DFT results

| Compound | Space group | Case | Theory | Result | experiment |
|---|---|---|---|---|---|
| Bi7Ta3O18 | P1 | interstitial Cl | r2SCAN, against HSE06's band edges | donor level below the CBM 2.68 eV; acceptor ionisation energy (E_A − E_V) 0.98 eV; trap depth of the deepest defect level, relative to the nearest band edge 0.98 eV | - |
| AgIn2AsSe2 | I-4m2 | - | HSE06 with spin-orbit coupling | HSE06 direct–fundamental gap difference including SOC 0.00 eV; SOC-induced band gap narrowing (HSE06) 0.09 eV | - |
| NbGa2 | I41/amd | - | r2SCAN | shear modulus of elasticity 66 GPa; elastic modulus 170 GPa | - |
| InCrO3 | Pnma | - | r2SCAN+U+rVV10 | highest magnetic moment on any atom 2.40 Bohr magnetons; magnetic polarization J 0.00 T; energy gain of the FM state over the most stable alternative spin configuration -18 meV per magnetic atom | ordered moment = 2.5 μB (for Cr, 1.5 K, neutron powder diffraction) |
| chalcopyrite cadmium tin phosphide | I-42d | face: (1 1 0) | a search for surface states (r2SCAN) | theoretical total extent of surface states into the band gap 0.00 eV; theoretical extent of occupied surface states into the band gap 0.00 eV; theoretical energy depth to which empty surface states extend into the bandgap 0.00 eV | - |
| YZr4N5 | Immm | - | r2SCAN | heat of formation -1.93 eV atom⁻¹ | - |
| ScZr7 | Immm | - | r2SCAN | heat of formation 0.01 eV atom⁻¹ | - |
| luzonite-type InGa3P4 | - | - | r2SCAN | cell volume per atom 21.5 Å³ per atom | - |
| NaScP2S6 | Fdd2 | - | r2SCAN, averaged at 300 K, over all directions | average hole effective mass 4.04 mₑ | - |
| MnPdGe | P-62m | (10-11) slab | learned potential, on a structure that it relaxed and DFT didn't | MLIP adsorption energy of H (MLIP-relaxed structure, no DFT relaxation) -0.21 eV | - |
| Cu32MgHg15O64 | I-4 | - | r2SCAN+U | crystallographic density D_x 8.22 g/cm^3; energy above the convex hull of competing phases 66 meV/atom | - |
| aluminum arsenite (AlAsO3) | R-3 | - | r2SCAN+rVV10 | heat of formation -2.34 eV atom⁻¹ | - |
| Sr2Zn3As2O2 | I4/mmm | (103) slab | r2SCAN | γ_surf 0.74 J/m2 | - |
| Ca2Pd6Sb | C2/m | neutral Ca vacancy defect | r2SCAN | vacancy-induced Δμ_tot 0.00 Bohr magnetons | - |
| α-copper indium diselenide | - | - | HSEsol | cell volume per atom 23.9 Å³ per atom | volume = 24.24 Å³/atom (diffraction) |
| Zn8AlO5(BO3)2(OH)3 | C2 | - | r2SCANh | theoretical smallest valence-to-conduction band separation at the same k-point 3.89 eV; crystallographic density D_x 3.92 g/cm^3; energy above the convex hull of competing phases 106 meV/atom | - |
| ZnTiNb2O8 | P2 | - | r2SCAN | cell volume per atom 11.1 Å³ per atom | - |
| KRh4Ge6 | I-42m | - | r2SCAN | theoretical electronic band gap 0.00 eV | - |
| LiMg | Imma | - | r2SCAN+rVV10 | magnetic moment per atom 0.00 μB/atom | - |
| Zn2GeSiP4 | I-4 | - | evGW0 | theoretical electronic band gap 2.14 eV | - |
| Ni20Si12O | P-31m | spin-restricted | r2SCAN | crystallographic density D_x 7.02 g/cm^3; cohesion energy 5.06 eV atom⁻¹; N(E_F) 0.364 per eV per atom | - |
| CaSn2P2 | P63/mmc | - | r2SCAN+rVV10 | magnetic moment per atom 0.00 μB/atom | - |
| calcium orthostannate (Ca2SnO4) | Pbam | (111) slab | r2SCAN | γ_surf 1.13 J/m2 | - |
| LaAu2 | P6/mmm | (11-22) slab | r2SCAN | work function 3.23 eV | - |